Simulation summary

Experiment gives SiO2 (phase not stated) an electronic permittivity of 2.3 (from n squared). Experiment gives SiO2 (quartz (amethyst), P3121) a size of the birefringence of 0.009 (single crystal). Experiment gives SiO2 (quartz, P3121) a refractive index of 1.544 (optical frequencies). SiO2 in I4_1/amd was studied in PBEsol, where its lowest zone-centre optic mode frequency (negative when imaginary) equals 337.3 1/cm, its mean high-frequency relative permittivity equals 3.256, its isotropically averaged refractive index n(λ → ∞) equals 1.804 and its birefringence (ne − no) equals 0.018.
As measured, unstrained GeO2 (rutile, P42/mnm) has a band gap of 4.6 eV. Within HSE06, GeO2 in C2/m (+1% [001] uniaxial strain, lateral dimensions fixed) is found to have a calculated Eg of 5.6 eV.
Hf2Mn3Fe in R-3m was studied in PBEsol, where its net magnetization equals 0.5 μ_B/atom.
Within PBEsol, KMgSbBr2Cl4 in C2 is found to have a formation energy of -1.4 eV per atom.
niobium aluminum nitride (Nb2AlN) in P6_3/mmc (biaxial ε∥ = +1.2%, (10-10) plane) was studied in HSE06, where its DOS near EF (about ±0.2 eV) equals 0.224 states/eV per atom, its strain energy per atom equals 4.890 meV atom⁻¹ and its average in-plane stress (tensile positive) equals 4.508 GPa.
Within r2SCAN, In4AlP2Sb3 in C2 is found to have a volume of 24 Å³ per atom.
barium chromium oxide (BaCr2O5) in Pmmn (under uniaxial strain of +4.5% in the [001] direction) was studied in HISS (remark: doubtful: the result may have an error that comes from the set-up or the analysis), where its maximum spin magnetic moment on a single atom equals 1.663 Bohr magnetons.
Ba3NiRu2Ir3As6 in F222 was studied in HISS, where its calculated Eg equals 0.0 eV.
Within r2SCAN, the Ba-Mg-Pb compound BaMgPb in P4/nmm is found to have a formation energy of -0.6 eV per atom.
the Nb-Zn-Ga compound NbZnGa in P6_3/mmc was studied in PET-OMat-S (machine-learned potential), where its Hill-averaged shear modulus GH equals 62.23 GPa, its Young's modulus (Voigt–Reuss–Hill average) equals 161.4 GPa, its elastic tensor component C11 equals 193.6 GPa, its elastic tensor component C12 equals 96.65 GPa, its elastic tensor component C13 equals 104.0 GPa and its elastic tensor component C33 equals 195.8 GPa.
calcium lanthanum titanium oxide (CaLa2TiO6) in R-3 was studied in AM05 (remark: doubtful: it includes the strain energy of another functional's geometry), where its formation energy equals -3.2 eV per atom.
In the lab, NbC (Fm-3m) shows a volume of 11.16 Å³/atom (diffraction). NbC in Immm was studied in HISS, where its volume equals 11 Å³ per atom.